* Y₂Ir₂Co (space group Immm), P = 5 GPa: GGA-PBEsol density of states within about 0.2 eV of the Fermi energy 1.045 states/eV per atom, spin polarization near the Fermi level -44.45 %, highest spin moment of any atom 1.030 Bohr magnetons, magnetocrystalline anisotropy energy (MAE, easy axis positive) 0.342 meV atom⁻¹, volumetric magnetocrystalline anisotropy Kmc (positive for easy axis, negative for easy plane) 3.025 MJ/m³, orbital part of the moment on the most strongly magnetic element 0.103 Bohr magnetons
* OsRuFe2P4 (space group Pm): r2SCAN meta-GGA enthalpy of formation -0.43 eV/atom
* Ta₂V₂Si₄As₃P (space group I4mm): PET-OMat-S (machine-learned potential) enthalpy of formation -0.47 eV/atom
* Cu₃Pb (space group R3̄m): MS-B86bl (remark: doubtful: it includes the strain energy of another functional's geometry) energy per atom referenced to the Pmmn structure -28.99 meV atom⁻¹
* V2Rh3 (space group Immm): DFT-LDA computed bandgap 0.00 eV
* Cu₄RuAl₅ (space group P4/mmm): PET-OMat-S (machine-learned potential) K0 132 GPa
* Ti₃Pd₅ (space group P4/mmm), +1.2% uniaxial deformation along [100]: HSE06 hybrid DFT density of states within about 0.2 eV of the Fermi energy 0.467 states/eV per atom, elastic strain energy 0.363 meV atom⁻¹, uniaxial stress (+ tensile, − compressive) 0.577 GPa
* LaFeO₃ (space group P4/mbm): LAK density of states within about 0.2 eV of the Fermi energy 0.096 states/eV per atom, spin polarization near the Fermi level -7.07 %, highest spin moment of any atom 4.185 Bohr magnetons [expt.: LaFeO3 (orthorhombic perovskite, Pnma): ordered moment 4.6 μB (for Fe)]
* FePd₆Ni₂ (space group Fmmm), +1.2% biaxial strain parallel to (001): PET-OMat-S (machine-learned potential) elastic strain energy 2.155 meV atom⁻¹, ⟨σ∥⟩ (tension positive) 2.003 GPa
* Li₂CaZrAs₄ (space group P4mm), +0.75% biaxial strain parallel to (110): LAK volume per atom 19.8 Å³/atom
* CdHgZn₂Se₄ (space group Pm): evGW@r2SCAN computed direct gap Eg,dir 1.448 eV
* Sn2H2Cl4 (space group P21/c), at 1.5 GPa: TM hole effective mass (harmonic mean over directions) 1.641 m0
* MgSn₄S₂Te₃ (space group I4/mmm): GGA-PBEsol volume per atom 27.2 Å³/atom
* PdCu₂Al₃ (space group P4/mmm), +1.6% biaxial strain parallel to (001): HSE06 hybrid DFT density of states within about 0.2 eV of the Fermi energy 0.187 states/eV per atom
* TeSeO4 (space group Ima2), -4.5% biaxial strain in the (100) plane: HSE06+BSE lowest direct exciton binding energy 0.477 eV, photon energy of the first optically allowed exciton resonance 3.518 eV, n(589 nm) with excitonic effects 2.405
* Sc₅CoGa₄ (space group P4/mmm): GGA-PBEsol magnetization M 0.06 μB per atom